DFT results

Calculations on Al5In3P4As4 (#1) with PET-OMAD-S+D3(BJ) (machine-learned potential) yield a volume per atom of 22.7 Å³ per atom.
Calculations on Sr2MgMoO6 (#87) with PBEsol yield a volume per atom of 12.2 Å³ per atom. As measured, Sr2MgMoO6 (P-1) has a volume of 12.27 Å³/atom (diffraction).
With PBE, we obtain for Cd6S3TeSe2 (P31m) a volume per atom of 28.8 Å³ per atom.
With SevenNet-0 (machine-learned potential), we obtain for B11 TiAg (#129) a volume per atom of 17.5 Å³ per atom. In experiments on TiAg (P4/mmm), the volume is 17.17 Å³/atom (diffraction).
With rigid-ion Morse (force field), we obtain for ordered Mg0.25Zn0.75O (#221) a volume per atom of 9.2 Å³ per atom.
With MACE-MPA-0 (machine-learned potential), we obtain for Ta2TiC3 (#71) a volume per atom of 10.8 Å³ per atom.
Calculations on wurtzite CuI with PW91 yield a volume per atom of 29.0 Å³ per atom. When CuI (P63mc) is measured, the volume is 28.51 Å³/atom (diffraction).
With r2SCAN, we obtain for alpha-GaPO4 (P3121) a volume per atom of 12.9 Å³ per atom. In the lab, it shows a volume of 12.74 Å³/atom (293 K, diffraction).
With PBE, we obtain for Sn (#194) a volume per atom of 37.2 Å³ per atom. When Sn (I41/amd) is measured, the volume is 27.06 Å³/atom (298 K, diffraction).
Calculations on Si7C (#215) with LDA yield a volume per atom of 16.7 Å³ per atom.
Calculations on BaSrTi2O6 (#107) with optB88-vdW yield a volume per atom of 12.7 Å³ per atom.
With MACE-MPA-0 (machine-learned potential), we obtain for Hg2SeTe (P3m1) a volume per atom of 34.1 Å³ per atom.
Calculations on NbTe4 (#124) with LDA yield a volume per atom of 28.1 Å³ per atom. Experiment gives it a volume of 28.88 Å³/atom (diffraction).
Calculations on SrPbTi2O6 (Fm-3m) with PBE yield a volume per atom of 12.4 Å³ per atom.
Calculations on In2AlGaSn8P4 (#187) with PBE yield a volume per atom of 24.8 Å³ per atom.
Calculations on Al4Hf2C5 (#166) with PET-MAD-S 1.6 (machine-learned potential) yield a volume per atom of 11.8 Å³ per atom.